DFT results

Measurements on K3SmAs2S8 (C2/c) find a volume of 27.49 Å³/atom (220 K, diffraction). According to optB86b-vdW, K3SmAs2S8 (C2/c, No. 15) has a volume of 27 Å³/atom. When AgCl (Fm-3m) is measured, the static permittivity is 12.3 (rock salt (B1), at 1 MHz). At the PBE0 level, rock-salt AgCl (Fm-3m) shows a static dielectric constant of 14.